Calculated properties

* Cu1 Fe1 P2 in P21/m: PET-OMat-S (machine-learned potential) E_form -0.24 eV atom⁻¹
* Ca1 F6 Mn1 in P312: MACE-MPA-0 (machine-learned potential) compression modulus 45 GPa
* Nb1 Tl1 Zn2 in P4/mmm: PET-MAD-S 1.6 (machine-learned potential) (remark: without LO-TO splitting) maximum zone-center phonon frequency (no LO-TO splitting) 208 1/cm
* Al1 As3 Ga3 P1 in Pmm2: PET-MAD-S 1.6 (machine-learned potential) average volume per atom 22.2 Å3/atom
* Al1 As7 Ga6 In1 Sb1 in Cm, -0.5% uniaxial strain along [001]: r2SCAN meta-GGA first-shell Sb bond distance (max.) 2.738 angstrom, average lateral strain 0.113 %
* C2H6Cd in P21/c: SevenNet-l3i5+D3(BJ) (machine-learned potential) average volume per atom 10.8 Å3/atom; vs lab value: volume 11.16 Å³/atom (150 K, diffraction)
* gamma-germanium nitride, -0.8% biaxial strain in the (110) plane: PET-OMAD-S (machine-learned potential) average volume per atom 9.8 Å3/atom
* Ag5CuO2Te in P4/mmm: MACE-MPA-0 (machine-learned potential) C44 0.79 GPa, ν_VRH 0.461
* Cs3 I4 Rb1 in Im-3m: DFT-LDA E_form -1.85 eV atom⁻¹
* Sr2IrRhZn4 in Amm2: HISS average volume per atom 21.7 Å3/atom
* Bi1 Hf1 N4 Zr2 in P2/m: HSE06 hybrid DFT average volume per atom 13.2 Å3/atom
* Pb12 Si1 Sn1 in R3m: DFT (PBEsol) average volume per atom 39.0 Å3/atom